Simulation summary

Crystal & Symmetry & System & Functional & Remark & Theoretical energy band gap [eV] & experiment \\
\hline
Sc$_2$Ta$_2$Al$_3$ & No. 191 & -0.5% equibiaxial strain in (0001) & DFT (PBEsol) & - & 0.00 & - \\
SbB$_7$N$_8$ & No. 187 & - & HSE06+D3(BJ) & - & 0.00 & - \\
boron nitride & No. 42 & +4.5% equibiaxial strain in (010), other strain components zero & HSE03 & - & 4.13 & unstrained BN (hexagonal, P63/mmc): band gap = 5.9 eV \\
Mn$_3$SnN & No. 166 & - & HSE06 hybrid DFT & - & 0.00 & - \\
IrCo$_2$NiCu$_4$ & No. 123 & cell parameters taken from IrCo$_2$NiAl$_4$ & DFT (PBEsol) & - & 0.00 & - \\
InAlP2 & P-4m2 & -3% uniaxial strain along [001] & DFT (PBEsol) & - & 1.55 & Al0.5In0.5P (alloy, F-43m): smallest direct gap = 2.69 eV (film, 5 K) \\
Mg$_5$Cd$_2$O$_7$ & No. 12 & -3% equibiaxial strain in (001) & r2SCAN meta-GGA & - & 2.43 & - \\
GeSi$_3$O$_8$ & No. 10 & +2% equibiaxial strain in (001), other strain components zero & DFT (PBEsol) & - & 2.92 & - \\
2H-tungsten(IV) selenide & - & -3.6% equibiaxial strain in (0001), other strain components zero & PBE+D3(BJ) & - & 0.78 & WSe2 (P63/mmc): band gap = 1.2 eV (n-type) \\
CdAlS$_2$Cl & No. 10 & - & HSE06@PBE & - & 2.22 & - \\
BaCa2Sn3O9 & P4/mmm & on the lattice of BaSr2Sn3O9 & DFT (PBE) & doubtful & 0.81 & - \\
Ga$_4$Se$_3$Te$_3$ & No. 6 & - & HSE06 hybrid DFT & - & 0.59 & - \\
Li$_2$TaNbO$_6$ & No. 38 & +1.5% equibiaxial strain in (100), other strain components zero & DFT (PBE) & - & 3.48 & - \\
AlGaO$_3$ & No. 161 & - & DFT (PBEsol) & - & 3.89 & AlGaO3 (alloy, R-3c): band gap = 6.45 eV (film, XPS energy-loss onset) \\
InVTe$_4$ & No. 10 & +2.25% equibiaxial strain in (001) & PBE+D3(BJ) & - & 0.00 & - \\
GaAl3O6 & R-3 & +2% biaxial strain in the (0001) plane & HSE06@PBE & - & 6.08 & GaAl3O6 (alloy, R-3c): band gap = 7.88 eV (film, XPS energy-loss onset) \\